At the SevenNet-l3i5 (machine-learned potential) level, Nb4As3P (C2) shows a bulk modulus of 177 GPa. At the DFT-PBEsol level, L10 PdPt shows a bulk modulus of 249 GPa. At the GFN1-xTB (tight binding) level, trigonal InGaAlAs3 (P3m1, #156) shows a bulk modulus of 60 GPa. According to DFT-PBEsol, trigonal Ge7C (P3m1, #156) has a bulk modulus of 80 GPa. At the EAM (force field) level, L12 Pd3Au shows a bulk modulus of 182 GPa. At the PET-OMat-S (machine-learned potential) level, PdNiGe2 (Pmn21) shows a bulk modulus of 122 GPa. According to DFT-PBEsol, YGaO3 (R3c) has a bulk modulus of 146 GPa. At the PET-OMat-S (machine-learned potential) level, BaHfCCl (R3m) shows a bulk modulus of 67 GPa. According to EAM (force field), monoclinic Co2Ag2Al3 (Cm, #8) (remark: doubtful: it relaxed to a cell whose proportions differ from the given one's by over 8%) has a bulk modulus of 127 GPa. At the DFT-r2SCAN level, rocksalt ScN shows a bulk modulus of 213 GPa. In the lab, it shows a bulk modulus of 221 GPa (powder, synchrotron XRD in a diamond anvil cell to 53.9 GPa). According to rigid-ion Morse (force field), orthorhombic Sn6SiGeO16 (Pmmm, #47) has a bulk modulus of 227 GPa. According to EAM (force field), tetragonal CoAg (P4/nmm, #129) has a bulk modulus of 135 GPa. At the MACE-MPA-0 (machine-learned potential) level, orthorhombic Al2B4P5N (C222, #21) shows a bulk modulus of 119 GPa. According to MACE-MPA-0 (machine-learned potential), cubic Al (Fm-3m, #225) has a bulk modulus of 82 GPa. Experiment gives it a bulk modulus of 72.2 GPa (fcc, 298 K). According to DFT-PBEsol, rhombohedral Al2CS (R3m, #160) has a bulk modulus of 98 GPa. According to MACE-MPA-0+D3(BJ) (machine-learned potential), Hf2ZrTiN4Br4 (Fmm2) has a bulk modulus of 44 GPa. According to PET-OMat-S (machine-learned potential), monoclinic Ca2I3Br (C2/m, #12) has a bulk modulus of 15 GPa. At the PET-MAD-S 1.6 (machine-learned potential) level, tetragonal Sc2Ga4YAlN8 (I-4m2, #119) shows a bulk modulus of 160 GPa. According to DFT-PBEsol, InAlO3 (Cm) has a bulk modulus of 174 GPa. According to PET-MAD-S 1.6 (machine-learned potential), cubic Mg3CdO4 (Pm-3m, #221) has a bulk modulus of 154 GPa. At the PBE+D3(BJ) level, HfZrS4 (P-1) shows a bulk modulus of 39 GPa. At the PET-OMAD-S (machine-learned potential) level, orthorhombic TiMo3CN (Imm2, #44) shows a bulk modulus of 238 GPa. At the DFT (LDA) level, rocksalt TiC shows a bulk modulus of 291 GPa. When it is measured, the bulk modulus is 240 GPa. According to rigid-ion Morse (force field), cubic MgZnSc4O8 (F-43m, #216) has a bulk modulus of 163 GPa.